Ca3PbS4 (space group Pm-3m); rev-vdW-DF2; V/N 24 Å3/atom
B2 RuHf (space group Pm-3m); LDA; V/N 16 Å3/atom [observed: volume 16.77 Å³/atom (diffraction)]
β1-trinickel silicide; PET-MAD-S 1.6 (machine-learned potential); V/N 10 Å3/atom
indium phosphide, -1% (110) biaxial strain; PBEsol; V/N 25 Å3/atom [observed: unstrained InP (F-43m): volume 25.27 Å³/atom (diffraction)]
ScInN2 (space group R-3m); PBEsol; V/N 12 Å3/atom
cesium silver antimony chloride double perovskite (space group Fm-3m); MACE-MPA-0 (machine-learned potential); V/N 32 Å3/atom [observed: volume 30.32 Å³/atom (213 K, diffraction)]
B2 AlRu (space group Pm-3m); PBEsol; V/N 13 Å3/atom [observed: volume 13.39 Å³/atom (diffraction)]
MgNaAs (space group P4/nmm), -1% (001) biaxial strain; PBEsol; V/N 22 Å3/atom [observed: unstrained MgNaAs (P4/nmm): volume 23.26 Å³/atom (diffraction)]
cristobalite-type BPO4 (space group I-4); PBEsol; V/N 11 Å3/atom [observed: volume 10.38 Å³/atom (diffraction)]
rock-salt sodium fluoride (space group Fm-3m); PET-OMAD-S (machine-learned potential); V/N 13 Å3/atom [observed: volume 12.49 Å³/atom (341 K, diffraction)]
BN (space group Fmm2), +3% biaxial strain in the (010) plane; rev-vdW-DF2; V/N 10 Å3/atom [observed: unstrained BN (F-43m): volume 5.91 Å³/atom (diffraction)]
B1 lanthanum monosulfide; PET-OMAD-S (machine-learned potential); V/N 25 Å3/atom [observed: volume 24.24 Å³/atom (diffraction)]